Calculated properties

ZrS3 [P21/m] (-2.25% uniaxial strain along [001]) was studied in r2SCAN+D3(BJ) (remark: doubtful), where its hole mass (harmonic mean over directions) equals 1.569 m_e. In experiments on unstrained ZrS3 (P21/m), the hole mass is 0.87 m_e (along b, nano-ARPES). Within DFT (PBEsol), Na₅H₄F [R3̄m] (ε_biax = -1% in the (0001) plane) is found to have a hole mass (harmonic mean over directions) of 2.069 m_e, an energy relative to the unstrained cell of 0.701 meV/atom and a mean in-plane stress, positive in tension of -0.688 GPa. Mg₄HgPbSe₄Te₂ [Cm] (ε_biax = +1.5% in the (010) plane) was studied in SCAN+rVV10, where its hole mass (harmonic mean over directions) equals 0.874 m_e. Hf₂SnGeO₈ [I4̄m2] was studied in GLLB-SC, where its hole mass (harmonic mean over directions) equals 1.780 m_e. SrPtI6 [R-3m] was studied in r2SCAN+D3(BJ), where its hole mass (harmonic mean over directions) equals 1.465 m_e. Within r2SCAN+rVV10, GeBi2Sb2Se7 [P3m1] is found to have a hole mass (harmonic mean over directions) of 0.258 m_e. Y₄Hf₃Ti₃O₁₈ [Cm] was studied in DFT (PBEsol) (remark: doubtful), where its hole mass (harmonic mean over directions) equals 1.382 m_e. Within DFT-LDA, Y₃InAlN₅ [R3m] (with the lattice vectors of Sc₃InAlN₅) is found to have a hole mass (harmonic mean over directions) of 0.650 m_e. C₂₂H₁₂N₂O₂S [P1̄] (under 4 GPa) was studied in rVV10 (remark: doubtful), where its hole mass (harmonic mean over directions) equals 2.886 m_e. Within HSE06 hybrid DFT, BaPbHgO2Cl2 [Cm] (remark: doubtful) is found to have a hole mass (harmonic mean over directions) of 2.179 m_e. Within optB88-vdW, C4H10Se [P21] (at 1 GPa) is found to have a hole mass (harmonic mean over directions) of 4.518 m_e. Within r2SCAN+D3(BJ), C6H4Br2O2Te [Pc] is found to have a hole mass (harmonic mean over directions) of 1.733 m_e. Within DFT-LDA, rhombohedral KNbO3 [R3m] (+0.75% shear strain between [11-20] and [1-100]) (remark: doubtful) is found to have a hole mass (harmonic mean over directions) of 1.377 m_e. LiTaI₆ [C2/m] was studied in MGGAC, where its hole mass (harmonic mean over directions) equals 0.913 m_e. hexagonal LiIO₃ (uniaxial strain ε = -1% along [0001]) was studied in DFT-LDA, where its hole mass (harmonic mean over directions) equals 5.641 m_e, its energy relative to the unstrained cell equals 0.244 meV/atom and its uniaxial stress, positive in tension equals -0.628 GPa. K₂PtF₆ [P3̄m1] was studied in rev-vdW-DF2 (remark: doubtful), where its hole mass (harmonic mean over directions) equals 5.507 m_e. Sr₅CaO₆ [C2/m] was studied in DFT-LDA, where its hole mass (harmonic mean over directions) equals 0.802 m_e. Within DFT (PBEsol), Ga4PAsSb2 [I-42m] (remark: doubtful: the gap is so narrow that the bands may be inverted) is found to have a hole mass (harmonic mean over directions) of 0.050 m_e. Within DFT (PBEsol), ilmenite-type CaSnO₃ (remark: doubtful) is found to have a hole mass (harmonic mean over directions) of 2.165 m_e. ZrTiO₄ [C2/m] was studied in DFT (PBEsol), where its hole mass (harmonic mean over directions) equals 1.728 m_e. Within rev-vdW-DF2, Mo₃WTe₈ [Imm2] (ε_biax = -0.75% in the (010) plane) (remark: doubtful) is found to have a hole mass (harmonic mean over directions) of 0.658 m_e. MnNiSe₂O₈ [P3̄m1] was studied in PBEsol+U (remark: not the ground state; doubtful), where its hole mass (harmonic mean over directions) equals 1.713 m_e. CuAl₃P₂Te₂ [P4̄m2] was studied in r2SCAN meta-GGA (remark: doubtful), where its hole mass (harmonic mean over directions) equals 0.431 m_e. Within r2SCAN meta-GGA, LiHg2AlSe4 [I-4] is found to have a hole mass (harmonic mean over directions) of 0.394 m_e, a shear modulus (Hill average) of 16.84 GPa, a Young's modulus (Hill average) of 44.85 GPa, an elastic constant C11 of 58.45 GPa and an elastic constant C12 of 39.07 GPa. WSSe [P3m1] (+1.5% biaxial strain in the (0001) plane, other dimensions held) was studied in r2SCAN+D3(BJ), where its hole mass (harmonic mean over directions) equals 0.799 m_e, its energy relative to the unstrained cell equals 7.160 meV/atom and its mean in-plane stress, positive in tension equals 3.969 GPa. Within DFT (PBEsol), Pb₃HgZn₃S₇ [R3m] is found to have a hole mass (harmonic mean over directions) of 0.440 m_e. Within AM05, SrZrSbPO₈ [Cm] (remark: doubtful) is found to have a hole mass (harmonic mean over directions) of 4.470 m_e. C₁₈H₁₆N₄O₂ [P1̄] (under 4 GPa) was studied in r2SCAN+D3(BJ) (remark: doubtful), where its hole mass (harmonic mean over directions) equals 3.071 m_e. Within TPSS, Ba₃PbO₄ [Cmmm] is found to have a hole mass (harmonic mean over directions) of 0.718 m_e. Within GLLB-SC, ZnTe [F4̄3m] (applied [110]–[001] shear of +2.25%) is found to have a hole mass (harmonic mean over directions) of 0.206 m_e. As measured, unstrained ZnTe (zincblende, F-43m) has a hole mass of 0.65 m_e (300 K). Within rMS-RPBEl, Na₂ScSbTe₄ [P2/m] is found to have a hole mass (harmonic mean over directions) of 0.290 m_e. Sb₄N₆O [Pnnm] was studied in DFT (PBEsol), where its hole mass (harmonic mean over directions) equals 4.106 m_e, its shear modulus (Hill average) equals 20.19 GPa, its Young's modulus (Hill average) equals 54.20 GPa, its Poisson's ratio (Hill average) equals 0.342 and its longitudinal speed of sound in a polycrystal equals 4.503 km/s.